Simulation summary

- monoclinic V4I3Br5 in Cm, #8: DD-r2SCANH (remark: not the ground state) calculated band gap 4.17 eV
- tetragonal PtPd2Cu in P4/mmm, #123: PET-MAD-S 1.6 (machine-learned potential) formation energy -0.11 eV/atom
- Ba in Im-3m: LDA density of states within about 0.2 eV of the Fermi level 1.260 states/eV per atom, mean Fermi velocity 4.024 10⁵ m/s
- HgGaBr4 in P-1, at 1.5 GPa: GW (G0W0@r2SCAN) calculated smallest direct gap 4.280 eV
- alpha-quartz silicon dioxide, +1% uniaxial strain along [0001]: GAM volume 13.1 Å³/atom [measured: unstrained SiO2 (P3221): volume 12.56 Å³/atom (298 K, diffraction)]
- tetragonal Lu2Pd2PBiO2 in P4mm, #99, on the lattice of La2Pd2PBiO2: r2SCAN lowest optical phonon at the zone centre (negative if imaginary) 18.56 cm⁻¹
- tetragonal Pb4CdTe5 in I4/m, #87: GFN1-xTB (tight binding) volume 30.0 Å³/atom
- monoclinic In4Al2NSbAs4 in Pm, #6: r2SCAN+SOC volume 25.0 Å³/atom